Simulation summary

crystal & space group & system & measured & theory & remark & work function φ [eV] \\
\hline
tungsten semicarbide (W$_2$C) & No. 60 & (010)-oriented surface, 6.0 Å thick film & W2C (phase not stated): work function = 4.58 eV (Richardson constant 190 A/cm2K2) & RPBE & - & 3.83 \\
Fe$_2$NiPt(110) slab & No. 47 & 4.2 Å thick film & - & GGA-PBEsol & - & 4.99 \\
ordered Al$_{0.75}$In$_{0.25}$(100) slab & No. 139 & 10.5 Å thick film & - & GGA-PBE & - & 4.25 \\
GaAl4 & - & (001) film, about 12 Å thick ({311} on the underlying cubic axes), with Tl for the outermost Al & - & optB88-vdW & - & 3.85 \\
cobalt disilicide (CoSi$_2$) & - & thin film exposing the (111) face, approximately 12 Å thick, with Ti on the outermost Si sites & - & GGA-PBE & - & 3.01 \\
ordered Ge$_{0.5}$SiSn$_{0.5}$C(010) slab & No. 8 & 5.2 Å thick film & - & GGA-PBE & - & 4.84 \\
ordered Zr$_{0.5}$Ti$_{0.5}$TeSe & - & two-dimensional (2D) nanosheet & - & GGA-PBE & - & 5.04 \\
B1 indium(III) nitride(110) slab & - & 6.6 Å thick film & - & GGA-PBEsol & - & 4.50 \\
C$_2$ScV(11-20) slab & No. 166 & 6.1 Å thick film & - & GGA-PBE & - & 3.35 \\
CGe$_3$Si$_3$Sn(010) slab & No. 8 & 5.7 Å thick film & - & rev-vdW-DF2 & - & 4.63 \\
SnGeSb4Te8 & Cm & sheet, 2 layers & - & DFT-LDA & doubtful & 4.61 \\
CrGeTe$_2$(100) slab & No. 58 & 10.2 Å thick film & - & DFT-LDA & - & 4.65 \\
AuGaZn(10-10) slab & No. 189 & 12.5 Å thick film & - & GGA-PBEsol & - & 4.67 \\
Ga$_2$La(11-20) slab & No. 191 & 10.7 Å thick film & - & GGA-PBE & - & 3.82 \\
dhcp Co & P63/mmc & (0001) surface, 14.1 Å film & Co (hcp, P63/mmc): work function = 5.1 eV ((0001) face, 300 K, photoemission) & GGA-PBE & - & 4.95 \\
B20 nickel monosilicide(110) slab & No. 198 & 9.5 Å thick film & NiSi (Pnma): work function = 4.82 eV & r2SCAN meta-GGA & - & 4.84 \\
AlNiZr(10-10) slab & No. 189 & 17.9 Å thick film & - & r2SCAN meta-GGA & - & 3.72 \\
Hf$_3$N$_2$(11-20) slab & No. 160 & 4.8 Å thick film & - & GGA-PBE & - & 3.51 \\
CoPtGeSi & P21 & (100) surface, 9.6 Å film & - & r2SCAN meta-GGA & - & 4.72 \\
TiCoSi & P-62m & (10-10) surface, 20.6 Å film & - & GGA-PBEsol & - & 3.97 \\
CSi$_3$(11-20) slab & No. 156 & 10.1 Å thick film & - & GGA-PBE & - & 4.51 \\
Mg3Sn & P63/mmc & (0001) surface, 15.6 Å film & - & GGA-PBE & - & 3.68 \\
TiSeTe & P3m1 & sheet, 3 layers & - & DFT-LDA & doubtful & 5.06 \\
C$_3$Hf$_2$Ta(001) slab & No. 71 & 14.5 Å thick film & - & r2SCAN meta-GGA & - & 3.19 \\